{"formula": "ordered AgIn₀.₅Ga₀.₅S₂", "sg": "I4̄", "case": "+5.4% shear strain between [001] and [100]", "xc": "HSE06@PBE", "calculated min. direct gap [eV]": 1.628}
{"formula": "Ca1 O6 Pb1 Ti2", "sg": "P4/mmm", "case": "at 3 GPa", "xc": "r2SCAN+rVV10", "calculated min. direct gap [eV]": 2.530}
{"formula": "MgLu2S4", "sg": "Fd-3m", "case": "started as Fd-3m", "xc": "HSE06@PBE", "calculated min. direct gap [eV]": 2.942}
{"formula": "Cs2YAgF6", "sg": "Fm-3m", "case": "+4.5% biaxial strain in the (110) plane, other dimensions held", "xc": "AM05", "calculated min. direct gap [eV]": 3.587}
{"formula": "Ga2 In1 P3", "sg": "R3", "xc": "DFT (PBE)", "calculated min. direct gap [eV]": 1.029}
{"formula": "Cd5 S1 Se5 Zn1", "sg": "Pm", "xc": "HSE06@PBE", "calculated min. direct gap [eV]": 1.333}
{"formula": "matlockite PbFCl", "case": "at 6 GPa", "xc": "revPBE", "calculated min. direct gap [eV]": 3.634, "lab value": "PbFCl (P4/nmm) at ambient pressure: optical gap 4.59 eV (single crystal, transmission edge)"}
{"formula": "O2-type LCO", "xc": "hybrid DFT (HSE06)", "calculated min. direct gap [eV]": 4.274}
{"formula": "Ga1 In2 P3", "sg": "I4̄m2", "case": "-3% biaxial strain in the (001) plane, other dimensions held", "xc": "DFT (r2SCAN)", "calculated min. direct gap [eV]": 1.532}
{"formula": "Al3 Ga1 N6 Sc2", "sg": "Cm", "xc": "PBE0", "calculated min. direct gap [eV]": 5.055}
{"formula": "AlTaO4", "sg": "P-4m2", "case": "at 4.5 GPa", "xc": "hybrid DFT (HSE06)", "calculated min. direct gap [eV]": 4.615}
{"formula": "O6 Sn1 Sr2 Ti1", "sg": "P4/mmm", "case": "on the lattice of Sr2SnZrO6", "xc": "hybrid DFT (HSE06)", "calculated min. direct gap [eV]": 3.312}
{"formula": "S1 Se1 Sn1", "sg": "C2/m", "case": "-2% uniaxial strain along [010]", "xc": "DFT (r2SCAN)", "calculated min. direct gap [eV]": 1.358}
{"formula": "ordered Cd₀.₅Zn₀.₅Se", "sg": "R3m", "case": "+3% biaxial strain in the (0001) plane", "xc": "RPBE", "calculated min. direct gap [eV]": 0.656, "lab value": "unstrained Cd0.5Zn0.5Se (alloy, F-43m): band gap 2.1 eV (experimental value quoted from Adachi's 2009 compilation)"}
{"formula": "aluminum antimonate", "sg": "P2₁", "case": "at 1.5 GPa", "xc": "HSE06@PBE", "calculated min. direct gap [eV]": 4.594}
{"formula": "4H-tin(IV) selenide", "xc": "GW (G0W0@LDA)", "calculated min. direct gap [eV]": 0.842, "lab value": "SnSe2 (CdI2 type (C6), P-3m1): smallest direct gap 1.62 eV (direct transition, optical absorption)"}
{"formula": "ordered Ga₀.₂₅In₀.₂₅Al₀.₅N", "sg": "P4/mmm", "xc": "DFT-LDA", "calculated min. direct gap [eV]": 2.149}
{"formula": "ordered In₀.₅Al₀.₅P₀.₅As₀.₅", "sg": "R3m", "xc": "GW (G0W0@PBE)", "calculated min. direct gap [eV]": 1.300}
{"formula": "hexagonal germania", "xc": "GW (G0W0@PBEsol)", "calculated min. direct gap [eV]": 6.023, "lab value": "band gap 6.6 eV (hexagonal, quartz type)"}
{"formula": "BaSrZr2O6", "sg": "Imm2", "xc": "HSE06@PBE", "calculated min. direct gap [eV]": 5.506}
{"formula": "wurtzstannite copper cadmium germanium sulfide", "xc": "DFT (r2SCAN)", "calculated min. direct gap [eV]": 0.818, "lab value": "band gap 2.04 eV (powder, external quantum efficiency edge)"}
{"formula": "Sc2GaAlO6", "sg": "P-6m2", "case": "-1% biaxial strain in the (0001) plane", "xc": "hybrid DFT (HSE06)", "calculated min. direct gap [eV]": 5.403}
{"formula": "O6 Ti1 Zr2", "sg": "Immm", "xc": "DFT (PBE)", "calculated min. direct gap [eV]": 1.933}
{"formula": "rocksalt silver(I) bromide", "case": "+0.5% biaxial strain in the (111) plane", "xc": "AM05", "calculated min. direct gap [eV]": 2.744, "lab value": "unstrained AgBr (phase not stated): smallest direct gap 4.44 eV (4.2 K, exciton peak plus binding energy, optical absorption)"}